Simulation summary

crystal  space group  case  expt.  theory  remark  result
NaBaSF  No. 129  -  -  CAM-B3LYP  -  calculated minimum direct energy gap 7.312 eV
Cd3In3P3Se2S  Cm  at 1 GPa  -  HSE06  -  calculated minimum direct energy gap 1.495 eV
LiBiS2  No. 166  -0.75% (0001) biaxial strain  -  TASK  -  calculated minimum direct energy gap 2.475 eV
GaAl2Bi3  Imm2  on the lattice of GaAl2Sb3  -  r2SCAN  -  calculated minimum direct energy gap 0.156 eV
CTe2  No. 72  -  -  HSE06+D3(BJ)  doubtful: the gap is so narrow that the bands may be crossed or inverted  calculated minimum direct energy gap 0.024 eV
NaLiSrSiO4  No. 82  -1% (001) biaxial strain  -  AM05  -  calculated minimum direct energy gap 5.093 eV
SrPtWO6  No. 149  -  -  vdW-DF-C09  -  calculated minimum direct energy gap 1.829 eV
rhombohedral KNbO3  -  +1.5% uniaxial deformation along [1-100], cell otherwise fixed  -  TASK  -  calculated minimum direct energy gap 4.184 eV
SrCaO2  I41/amd  +1.5% uniaxial strain along [110]  -  LDA  -  calculated minimum direct energy gap 3.267 eV
In2Al2As3Sb  No. 160  +1% uniaxial strain parallel to [1-100]  -  HISS  -  calculated minimum direct energy gap 0.614 eV; strain energy 0.799 meV/atom; uniaxial tensile stress (negative in compression) 0.967 GPa
BaPbCdO2Br2  No. 8  -  -  revM06  -  calculated minimum direct energy gap 5.471 eV
Ba4SbCl5  Immm  -  -  PBEsol  -  calculated minimum direct energy gap 1.193 eV
4H-SiC  -  ε_biax = +1% in the (10-10) plane, all other strains zero  unstrained SiC (3C, F-43m): smallest direct gap = 5.8 eV (X5v-X1c critical point transition, assigned with band calculation, reflectivity)  HSE03  -  calculated minimum direct energy gap 4.118 eV
BeSnSb2  No. 122  -  -  sX-LDA  -  calculated minimum direct energy gap 0.593 eV
Rb2H2Se  C2/c  -  -  r2SCAN  -  calculated minimum direct energy gap 3.704 eV
LiICl2  P63/mmc  -  -  PBEsol+D3(BJ)  -  calculated minimum direct energy gap 0.454 eV
Li4SrAs2  No. 166  constrained to the Li4SrP2 lattice  -  SCAN0  -  calculated minimum direct energy gap 3.155 eV
SrAl2O4  No. 5  +1.5% (010) biaxial strain  unstrained SrAl2O4 (P21): optical gap = 6.5 eV (onset of fundamental absorption in VUV spectra)  MGGAC  -  calculated minimum direct energy gap 5.328 eV
β-TeO3  -  +3% uniaxial deformation along [0001], cell otherwise fixed  -  r2SCAN  -  calculated minimum direct energy gap 1.619 eV
In4P3Sb  No. 38  -  -  HSE06  -  calculated minimum direct energy gap 0.324 eV
Si5C  No. 44  -  -  HSE06  doubtful  calculated minimum direct energy gap 0.296 eV
CuAlCOCl4  P-1  -0.5% uniaxial strain along [100]  -  HSE06+D3(BJ)  doubtful: the cell may not be fully relaxed  calculated minimum direct energy gap 5.560 eV
LiC2HO2  No. 2  -1.5% uniaxial strain parallel to [100]  -  HISS  -  calculated minimum direct energy gap 5.175 eV
Mg5OTe4  No. 119  -  -  PBEsol  -  calculated minimum direct energy gap 2.140 eV
SrCaTe2  No. 166  -  -  AM05  -  calculated minimum direct energy gap 2.813 eV
Al2BAs3  No. 156  at 3 GPa  -  PBEsol+D3(BJ)  -  calculated minimum direct energy gap 0.525 eV
Rb3AuCl2  No. 71  -  -  DD-r2SCANH  -  calculated minimum direct energy gap 5.320 eV
IBr3  No. 2  at 1 GPa  -  HSE06+D3  -  calculated minimum direct energy gap 2.079 eV
Cs2AgTaSe4  No. 70  -  -  sX-LDA  -  calculated minimum direct energy gap 2.731 eV
Sr2AlTaO6  C2/m  -  -  HSE06  -  calculated minimum direct energy gap 5.188 eV
BaSr3Mg2As4  No. 8  constrained to the BaSr3Mg2P4 lattice  -  r2SCAN  -  calculated minimum direct energy gap 1.639 eV
GaTaO4  No. 216  -  -  HSE06  -  calculated minimum direct energy gap 6.397 eV